First-principles data

With the study of a defect (r2SCAN, against HSE06's band edges), we obtain for the H_i defect in Ga4GeSb2Se (space group I-42m) a defect formation energy E_f (E_F at midgap, most favorable chemical potentials) of 1.40 eV. Calculations on Zr6CO (space group R32) with DFT (r2SCAN) yield a ΔE_f of -0.99 eV per atom. Calculations on Hf36SnSi17C18 (space group P-6m2) with DFT (r2SCAN) yield a shear modulus of elasticity of 114 GPa and a Young's modulus of 280 GPa. Calculations on Hf4PdAg (space group P4/mmm) with DFT-PBEsol yield a volumetric mass density of 13.26 g/cm3, a decomposition energy (negative if stable) of 1 meV/atom and an electronic DOS g(E_F) of 0.55 per eV per atom. Calculations on the neutral Vac_Te defect in Cu2HgSnTe4 (space group I-42m) with DFT (r2SCAN) yield a change in net magnetic moment per vacancy of 0.00 μB. Calculations on Gd3ZnO (space group Pm-3m) with DFT (r2SCAN) yield a shear modulus of elasticity of 48 GPa and a Young's modulus of 120 GPa. Calculations on Hf15TiO32 (space group Im-3m) with G0W0 with spin-orbit coupling yield a computed VBM–CBM gap of 3.83 eV. Calculations on a (131) slab of Fe5Ga (space group Cmmm) with DFT (r2SCAN) yield an electron work function of 4.74 eV. Calculations on a (110) slab of BaIrO2 (space group Cmcm) (slab: large) with learned potential, on a structure that it relaxed and DFT didn't yield a ΔE_H* (MLFF energy and relaxation, not DFT-relaxed) of -0.009 eV, an E_ads of CO (MLIP energy and geometry, no DFT relaxation) of -1.41 eV and an adsorption energy difference (H minus CO) from a machine-learning interatomic potential at its own optimized geometry without DFT reoptimization of 1.40 eV. With the Bethe-Salpeter equation (on r2SCAN's bands), we obtain for PbZn11Ti24O60 (space group Imm2) (gap: HSE06) a lowest singlet exciton binding energy from the Bethe–Salpeter equation of 0.874 eV and an exciton singlet–triplet splitting of 78.0 meV. Calculations on Ag2CdSiTeS3 (space group Cm) with r2SCAN+rVV10 yield a ΔE_f of -0.44 eV per atom. With DD-RSH-CAM with spin-orbit coupling, we obtain for tricadmium tellurate (space group P2_1/c) a computed VBM–CBM gap of 3.49 eV. With r2SCAN+rVV10, we obtain for Sc4SiSe3 (space group I4/mmm) a magnetic moment per atom of 0.00 μ_B/atom. With hybrid DFT (HSE06), we obtain for SrGd2O4 (space group Pnma) a largest atom-resolved magnetic moment of 6.86 μB, a saturation magnetization of 0.00 T and a magnetic energy difference ΔE = E_other − E_FM (lowest-energy other order) of -2 meV per magnetic atom. Experiment gives it an ordered moment of 6.8 μB (for Gd, 1.6 K, powder neutron diffraction). With r2SCAN+rVV10, we obtain for La4Al2O (space group I4/mmm) a magnetic moment per atom of 0.00 μ_B/atom. With DFT (r2SCAN), we obtain for the (001) surface of Hg3BeSe4 (space group I-42m) an ionization potential of 5.52 eV.